Simulation summary

At the r²SCAN level, the (100) facet of tetragonal Cu2Ag2Co3 (I4mm) (d_slab = 5.3 Å) shows a work function φ of 4.45 eV. According to MS-PBEl, the (10-10) facet of hexagonal RuBe2 (P63/mmc) (d_slab = 11.2 Å) has a work function φ of 4.50 eV. At the r²SCAN level, the (100) facet of orthorhombic CuAsSe (Pnma) (d_slab = 17.4 Å) shows a work function φ of 4.45 eV. According to DFT-LDA, the (0001) facet of hexagonal Fe3As (P63/mmc) (d_slab = 10.5 Å) has a work function φ of 4.78 eV. According to r²SCAN+SOC, the (10-11) surface of Au2AgZn4 (R-3m) (7.4 Å film) has a work function φ of 4.32 eV. According to GGA-PBEsol, the (010) facet of orthorhombic Mo2W3V3 (Immm) (d_slab = 4.4 Å) has a work function φ of 4.71 eV. According to GGA-PBEsol, the (110) facet of tetragonal AgAu3Sc2 (P4mm) (d_slab = 12.4 Å) has a work function φ of 4.28 eV. According to HSE, a film with its surfaces parallel to the (100) planes of InNi2Lu2 (t ≈ 7 Å, outermost Lu atoms replaced with La) has a work function φ of 2.34 eV. At the DFT-LDA level, the (10-10) facet of rhombohedral GaAg2Ca (R-3m) (d_slab = 7.8 Å) shows a work function φ of 3.46 eV. At the DFT-LDA level, a film with its surfaces parallel to the (101) planes of CoCaSb2 (approximately 8 Å thick, indexed in the ordered unit cell, with Sn on the outermost Sb sites) shows a work function φ of 4.10 eV. At the HSE12s level, the (101) facet of tetragonal Si4C (I41/amd) (d_slab = 10.4 Å) shows a work function φ of 5.23 eV. In the lab, Te (P3121) shows a work function of 4.95 eV. According to GGA-PBEsol, the (0001) surface of Te (P3121) (7.9 Å film) has a work function φ of 4.97 eV.